DFT results

At the r²SCAN level, TaCsTeO6 [P4122] shows a volume of 15.3 Å³/atom.
According to r²SCAN, Bi2Th2O7 [Fd-3m] has a volume of 15.7 Å³/atom.
In the lab, NdTaO4 (C2/c) shows a volume of 13.12 Å³/atom (diffraction). According to GGA-PBEsol, M′-type neodymium orthotantalate has a volume of 13.1 Å³/atom.
Measurements on NaOH (P21/m) find a volume of 10.98 Å³/atom (diffraction). At the r2SCAN+rVV10 level, NaOH (caustic soda) [P4/nmm] shows a volume of 10.1 Å³/atom.
Measurements on AgInS2 (Pna21) find a volume of 24.22 Å³/atom (diffraction). According to r2SCAN+rVV10, AgInS2 [Pna21] has a volume of 24.3 Å³/atom.
According to r2SCAN+U, MnCuTeO6 [C2] has a volume of 10.7 Å³/atom.
According to r²SCAN, Al26YB54 [P6/mmm] has a volume of 8.6 Å³/atom.
According to r2SCAN+rVV10, CdCaSe2 [R-3m] has a volume of 24.2 Å³/atom.
At the r²SCAN level, ordered NiSe0.5S0.5 [R3m] shows a volume of 15.0 Å³/atom.
At the r2SCAN+rVV10 level, AcI3 [Cmcm] shows a volume of 41.2 Å³/atom.
At the r²SCAN level, Nb6Si2O11 [P-3m1] shows a volume of 11.4 Å³/atom.
When MnUO4 (Imma) is measured, the volume is 13.06 Å³/atom (diffraction). According to r²SCAN, MnUO4 (manganese monouranate) [Pbcn] has a volume of 12.5 Å³/atom.
At the r2SCAN+U level, TiV2O7 [Pa-3] shows a volume of 15.8 Å³/atom.
At the r²SCAN level, Al6Na8Si6O24S [P23] shows a volume of 16.1 Å³/atom.
According to r²SCAN, Ac5RuS4 [I4/m] has a volume of 29.1 Å³/atom.
At the r2SCAN+rVV10 level, BaMnB2O6 [R-3] shows a volume of 11.6 Å³/atom.